Formula, Space group, Case, measured, Method, Remark, Result
AgAlO2, P63/mmc, "(10-10) surface, ending in AgO2 over 2 Al, from the bulk band edges", -, DFT-r2SCAN, -, electron affinity χ 3.9 eV
Mg₅CoO₆(111) slab, C2/m, Mg₂O₂ termination above MgCoO₂, -, r²SCAN+U, -, outward shift δz of outer O atoms with respect to mid-slab 0.02 Å; outward shift δz of outer Mg atoms with respect to mid-slab -0.08 Å
Bi₂Se₂S, Pnma, "selenium-site fluorine, Wyckoff position 4c at (0.22, 0.25, 0.3), growth conditions giving the defect its lowest formation energy", -, r²SCAN+rVV10 with HSE06 band edges, -, "formation energy (charge +1, Fermi level at VBM) -0.56 eV; formation energy (charge 0, Fermi level at VBM) 0.97 eV; formation energy (charge -1, Fermi level at VBM) 2.79 eV"
YZnAsO, P4/nmm, "yttrium-site magnesium, in the growth regime where the defect forms most readily", -, r²SCAN with HSE06 band edges, -, "formation energy (charge 0, Fermi level at VBM) 1.51 eV; formation energy (charge -1, Fermi level at VBM) 1.52 eV"
wurtsalt ZnZrN₂, -, "nitrogen-site carbon, Wyckoff position 1c at (2/3, 1/3, 0.19)", -, r²SCAN with HSE06 band edges, further charges may be stable, free-to-bound emission linewidth at 300 K (electron capture in charge state 0) 0.44 eV
In₆MoO₁₂(0001) slab, R3̄, 3 O termination above 3 O and 3 In, -, DFT-r2SCAN, -, surface energy per unit area 0.7 J/m^2
tilasite (CaMg(AsO₄)F), -, "(100) face, O termination above O and CaMgAsF", -, DFT-r2SCAN, -, outward shift δz of outer O atoms with respect to mid-slab -0.07 Å
cubic SrVO₃(211) slab, Pm3̄m, a half layer of O termination above SrVO, -, DFT-r2SCAN, -, surface energy per unit area 1.0 J/m^2
Ba3CdTa2O9, P-3m1, "Cd on Ba's site, site 1a at 0 0 0", -, r²SCAN with HSE06 band edges, -, (2+/0) level relative to the valence band maximum 0.88 eV; (2+/0) level's depth below the conduction band minimum 4.21 eV; (0/-) level relative to the valence band maximum 3.94 eV; (0/-) level's depth below the conduction band minimum 1.16 eV; (-/2-) level relative to the valence band maximum 3.99 eV; (-/2-) level's depth below the conduction band minimum 1.11 eV
Ba₂CaIn₂P₄(010) slab, C2/m, "Ba₂CaIn₂P₄ termination above Ba₂CaIn₂P₄, from the bulk band edges", -, r²SCAN+rVV10, -, electron affinity χ 2.9 eV
LaAsS3, Pna21, "(010) surface, ending in S over 2 S, from the bulk band edges", -, DFT-r2SCAN, -, electron affinity χ 4.4 eV
Ti₃Cu₄(101) slab, I4/mmm, a half layer of Ti termination above Cu and Ti, -, DFT-r2SCAN, -, electron work function 3.7 eV
Li2CdSnS4, Pmn21, "S vacancy, site 2a at 0 0.68 0.63", -, DD-RSH-CAM, further charges may be stable, (2+/0) level relative to the valence band maximum 1.75 eV; (2+/0) level's depth below the conduction band minimum 2.15 eV
CuAuGa2O4, P-6m2, "Au on Cu's site, in the growth that favours it most", -, r²SCAN with HSE06 band edges, -, "formation energy (charge 0, Fermi level at VBM) 0.31 eV"
ZnAlAsSe, R3m, zinc-site vacancy, -, r²SCAN with HSE06 band edges, further charges may be stable, free-to-bound emission linewidth at 300 K (electron capture in charge state -1) 0.40 eV
Y₂Ir₃Si₅(110) slab, Ibam, "a half layer of Y termination above Si and, on the other side, a half layer of Y termination above 2 Si", -, DFT-r2SCAN, -, average surface energy 1.89 J/m^2; half the trace of the mean surface stress tensor (tensile positive) 0.8 N/m
4H-SiC, P63mc, Sc on Si's site next to a vacancy of C, -, DFT-r2SCAN, -, "binding energy Eb (Sc_Si⁻ + V_C²⁺ ⇌ (Sc_Si–V_C)⁺, isolated defects minus complex) 2.53 eV; binding energy Eb (Sc_Si⁻ + V_C⁺ ⇌ (Sc_Si–V_C)⁰, isolated defects minus complex) 2.61 eV; binding energy Eb (Sc_Si⁻ + V_C⁰ ⇌ (Sc_Si–V_C)⁻, isolated defects minus complex) 2.37 eV; binding energy Eb (Sc_Si⁻ + V_C⁻ ⇌ (Sc_Si–V_C)²⁻, isolated defects minus complex) 2.32 eV"
Cu₁₂As₄S₁₃, I4̄3m, -, volume 18.24 Å³/atom (diffraction), DFT-r2SCAN, -, mean atomic volume 18 Å^3/atom
chalcopyrite GaAlN₂, -, nitrogen on the gallium site, -, r²SCAN with HSE06 band edges, further charges may be stable, no-phonon line energy for hole trapping by the defect in charge state 0 2.18 eV; relaxation energy for hole capture in charge state 0 1.24 eV; average vibrational quantum for hole capture by a center of charge 0 36 meV; lower limit of the Huang-Rhys parameter for hole capture at q = 0 34.6; classical activation barrier to radiationless hole capture at a centre of charge 0 0.18 eV; emission maximum assuming radiative hole capture by a center of charge 0 0.94 eV
lithium perrhenate(011̄) slab, P1̄, O termination above 2 O, -, DFT-r2SCAN, -, surface energy per unit area 0.1 J/m^2
LaPdSn₂(001) slab, Cmcm, LaPdSn₂ termination above LaPdSn₂, -, DFT-r2SCAN, -, electron work function 4.0 eV
2H-tungsten ditelluride, -, tungsten-site vacancy, -, r²SCAN+rVV10 with HSE06 band edges, -, no. of unpaired electrons for defect charge +2 0.00; no. of unpaired electrons for defect charge +1 1
zircon-type ZrSiO₄, -, aluminum-yttrium pair (Al_Si–Y_Zr), -, DFT-HSE06, the host may rearrange around Al_Si–Y_Zr(+1); shallow levels aren't counted, most positive stable charge state 1 e
Rb3Tl2I5, C2/m, Tl vacancy, -, r²SCAN+rVV10 with HSE06 band edges, further charges may be stable, no. of unpaired electrons for defect charge 0 1; no. of unpaired electrons for defect charge -1 0.00